Simulation summary

In3GaN4 (Pc) was studied in r²SCAN, where its volume equals 14.5 Å³ per atom.

Within PBE+D3, PbGePAs (R3m) (at 2 GPa) is found to have a volume of 27.9 Å³ per atom.

Within revPBE, Pb2SSe (R-3m) is found to have a formation energy of -0.61 eV per atom.

Within PBE, TiNiSi2 (P4/mmm) (+1.5% equibiaxial strain in (110), other strain components zero) is found to have a density of states within about 0.2 eV of the Fermi level of 0.500 states/eV per atom and a mean Fermi velocity of 4.033 10⁵ m/s.

PtCu3 (Pmmm) was studied in MS2 (remark: doubtful: it includes the strain energy of another functional's geometry), where its formation energy equals -0.07 eV per atom. As measured, PtCu3 (Pm-3m) has a formation enthalpy of -43.19 kJ/mol (powder, direct synthesis calorimetry).

TiBr2 (titanium dibromide) (Fm-3m) was studied in r²SCAN, where its elastic Debye temperature equals 226.9 K.

WMo3 (P4/mmm) ((001) biaxial strain, ε = +0.75%) was studied in PBEsol, where its density of states within about 0.2 eV of the Fermi level equals 0.563 states/eV per atom, its mean Fermi velocity equals 4.842 10⁵ m/s, its energy relative to the unstrained cell equals 2.850 meV/atom and its mean in-plane stress, positive in tension equals 4.023 GPa.

Within SevenNet-l3i5 (machine-learned potential), Ti4Si3Ge (P2/m) (remark: doubtful) is found to have a volume of 15.0 Å³ per atom.

TlI-type TlCl (Cmcm) was studied in LDA, where its transverse speed of sound in a polycrystal equals 1.123 km/s and its elastic Debye temperature equals 124.6 K. In the lab, TlCl (CsCl type, Pm-3m) shows a transverse speed of sound of 1.159 km/s (298 K, Hill average from single-crystal constants, ultrasonic pulse). In the lab, TlCl (cubic, Pm-3m) shows a Debye temperature of 126 K (single crystal).

LuDyFe4 (F-43m) ((001) biaxial strain, ε = -1.2%) was studied in PBEsol, where its volume equals 14.3 Å³ per atom.

Within PET-OMat-S (machine-learned potential), AgCuNiSn (Pmm2) is found to have a bulk modulus of 109 GPa.

NaAgSe (P4/nmm) ((001) biaxial strain, ε = +0.75%) was studied in HSE06, where its theoretical smallest direct gap equals 1.064 eV.

Pb2Ge2Se2TeS (P4/mmm) was studied in PBEsol, where its volume equals 25.8 Å³ per atom.

Within PET-OMat-S (machine-learned potential), Al6N5P (P3m1) is found to have a lowest optical phonon at the zone centre (negative if imaginary) of 90.68 cm⁻¹.

Within rev-vdW-DF2, WReSeTe3 (P3m1) is found to have a formation energy of 0.02 eV per atom.

Within HSE06@PBE, GeSiO4 (Pmn21) (shear strain of +3% between the [001] and [100] directions) is found to have a theoretical band gap of 4.87 eV.

KInTe2 (I4/mcm) was studied in LDA, where its volume equals 31.7 Å³ per atom. In the lab, it shows a volume of 33.78 Å³/atom (296 K, diffraction).

Within PBEsol, MgSiTa2O8 (P2) is found to have a theoretical band gap of 3.36 eV.

Within PBEsol, Sr2HfZrO6 (I4/m) ((001) biaxial strain, ε = +1.6%) is found to have a lattice constant a of 5.817 Å, a lattice constant c of 8.228 Å, a density of 6.452 g/cm³, a mean distance to the nearest neighbour of 2.182 Å, a shortest distance from Zr to its first shell of neighbours of 2.065 Å and a longest distance from Zr to its first shell of neighbours of 2.113 Å.

MgZn2Se3 (P3m1) was studied in GW (G0W0@PBE), where its theoretical band gap equals 2.43 eV.

Within r²SCAN, HfNbSi4 (F222) (remark: doubtful: it includes the strain energy of another functional's geometry) is found to have a formation energy of -0.50 eV per atom.

Within SevenNet-l3i5+D3(BJ) (machine-learned potential), wurtzite indium nitride (P63mc) ((11-20) biaxial strain, ε = +0.5%) is found to have a volume of 15.9 Å³ per atom. When unstrained InN (P63mc) is measured, the volume is 15.39 Å³/atom (diffraction).

Ir5Ni (P-6m2) was studied in TPSS, where its volume equals 13.8 Å³ per atom.

WTiO4 (Cmmm) ((010) biaxial strain, ε = +1%) was studied in PBEsol (remark: doubtful: it includes the strain energy of another functional's geometry), where its energy relative to the unstrained cell equals 10.81 meV/atom.